{"compound": "RuCu3", "space_group": "No. 65", "method": "PET-MAD-S 1.6 (machine-learned potential)", "formation enthalpy [eV/atom]": 0.2}
{"compound": "InGaAl2P2Sb2", "space_group": "No. 3", "method": "PBEsol", "G_VRH [GPa]": 32.61, "Young's modulus E in the Hill approximation [GPa]": 83.35, "maximum zone-centre phonon frequency ω_max of the modelled cell [cm^-1]": 376.8, "mixing energy relative to InAlPSb and GaAlPSb in the P2221 structure [meV/atom]": 5.664, "ν_VRH": 0.278, "calculated Vickers hardness (empirical relation) [GPa]": 4.924}
{"compound": "Rh7Al", "space_group": "No. 225", "method": "SCAN", "computed band gap [eV]": 0.0}
{"compound": "Ba3Sc2Cu2O5S2", "space_group": "No. 139", "system": "under uniaxial strain of -1.5% in the [001] direction", "lab value": "unstrained Ba3Sc2Cu2O5S2 (I4/mmm): band gap = 3.24 eV (powder, diffuse reflectance)", "method": "r2SCAN50", "computed direct gap Eg,dir [eV]": 5.898}
{"compound": "RuGe2", "space_group": "C2/m", "method": "PBEsol", "remark": "without LO-TO splitting", "highest optical phonon frequency at Γ [cm^-1]": 333}
{"compound": "K3SbSe3", "space_group": "R3m", "method": "PBEsol", "formation enthalpy [eV/atom]": -0.9}
{"compound": "Ag2ZnPbTe4", "space_group": "No. 121", "system": "P = 2 GPa", "method": "r2SCAN", "ΔV/V [%]": -4.230}
{"compound": "CsK2In2I5", "space_group": "No. 12", "method": "PBEsol", "ρ [g/cc]": 4.061, "average nearest-neighbor distance [Å]": 3.454, "lattice parameter a [Å]": 16.54, "lattice constant b [Å]": 5.000, "cell parameter along the c axis [Å]": 12.18, "angle β between the conventional lattice vectors a and c [degrees]": 119.2}
{"compound": "Li3PTeSe3", "space_group": "Cm", "system": "+1.5% biaxial strain in the (100) plane", "method": "r2SCAN", "remark": "without LO-TO splitting", "highest optical phonon frequency at Γ [cm^-1]": 419}
{"compound": "Cu2O", "space_group": "No. 224", "system": "under uniaxial strain of +3% in the [110] direction", "lab value": "unstrained Cu2O (cuprite, Pn-3m): band gap = 2.1 eV", "method": "PBEsol+D3(BJ)", "computed direct gap Eg,dir [eV]": 0.498}
{"compound": "Sn3S2Se4", "space_group": "P-3m1", "system": "+4.5% biaxial strain in the (0001) plane, other dimensions held", "method": "r2SCAN+D3(BJ)", "energy difference ΔE with respect to the unstrained lattice [meV/atom]": 42.62, "average of the two in-plane principal stresses (tension taken as positive) [GPa]": 5.432}
{"compound": "MgCoGe", "space_group": "No. 129", "system": "+1.5% equibiaxial strain in (001), other strain components zero", "method": "r2SCAN", "minimum optical phonon frequency ω_min at the Γ point (imaginary modes negative) [cm^-1]": 144.0}
{"compound": "KLi2As", "space_group": "No. 166", "method": "r2SCAN", "electron band mass [m0]": 0.24}
{"compound": "CaScSeS", "space_group": "No. 160", "method": "HSE06", "elastic stiffness constant C13 [GPa]": 48.58, "elastic stiffness constant C33 [GPa]": 130.3, "elastic stiffness constant C44 [GPa]": 63.23, "ν_VRH": 0.221, "longitudinal wave velocity of the polycrystalline aggregate [km/s]": 6.102, "vt (polycrystal) [km/s]": 3.651}
{"compound": "CaF2-type CoSi2", "system": "(001) plane strained biaxially by +1%", "lab value": "unstrained CoSi2 (Fm-3m): volume = 12.87 Å³/atom (diffraction)", "method": "AM05", "mean atomic volume [Å^3/atom]": 13}
{"compound": "PbFeO3", "space_group": "No. 221", "lab value": "PbFeO3 (charge-ordered orthorhombic perovskite superstructure, Cmcm): ordered moment = 3.8 μB (for Fe, 2 K, neutron powder diffraction)", "method": "WC", "average DOS within approximately ±0.2 eV of the Fermi level [states/eV per atom]": 0.267, "near-EF spin polarization [%]": -6.03, "maximum spin magnetic moment on a single atom [μB]": 2.914}
{"compound": "Ag2CaGeCl6", "space_group": "No. 146", "method": "revTPSS", "remark": "doubtful: it includes the strain energy of another functional's geometry", "formation enthalpy [eV/atom]": -1.1}
{"compound": "WNbC", "space_group": "No. 164", "method": "MS1", "computed band gap [eV]": 0.0}
{"compound": "Ti4ZrV3C4", "space_group": "No. 160", "method": "PBEsol", "elastic stiffness constant C33 [GPa]": 320.1, "elastic stiffness constant C44 [GPa]": 59.27, "ν_VRH": 0.365, "longitudinal wave velocity of the polycrystalline aggregate [km/s]": 6.424, "vt (polycrystal) [km/s]": 2.960, "θD^el [K]": 427.4}
{"compound": "YNbO4", "space_group": "No. 12", "method": "LDA", "remark": "doubtful: it includes the strain energy of another functional's geometry", "formation enthalpy [eV/atom]": -3.5}
{"compound": "Na2CdSiSe4", "space_group": "No. 121", "method": "PBEsol+D4", "harmonic average of the effective mass of holes over crystal directions [m0]": 0.854, "G_VRH [GPa]": 14.45, "Young's modulus E in the Hill approximation [GPa]": 37.84, "elastic stiffness constant C11 [GPa]": 45.10, "elastic stiffness constant C12 [GPa]": 27.09}
{"compound": "KCe2FeO6", "space_group": "No. 148", "method": "r2SCAN", "elastic stiffness constant C44 [GPa]": 23.15, "maximum spin magnetic moment on a single atom [μB]": 3.884, "ν_VRH": 0.279, "longitudinal wave velocity of the polycrystalline aggregate [km/s]": 4.762, "vt (polycrystal) [km/s]": 2.636, "θD^el [K]": 351.4}
{"compound": "Ba2SrNa", "space_group": "No. 99", "method": "r2SCAN", "mean atomic volume [Å^3/atom]": 58}
{"compound": "MgSnN2", "space_group": "I41/amd", "method": "PET-OMat-S (machine-learned potential)", "G_VRH [GPa]": 111.5, "Young's modulus E in the Hill approximation [GPa]": 266.5, "elastic stiffness constant C11 [GPa]": 257.8, "elastic stiffness constant C12 [GPa]": 91.73, "elastic stiffness constant C13 [GPa]": 98.71, "elastic stiffness constant C33 [GPa]": 219.5}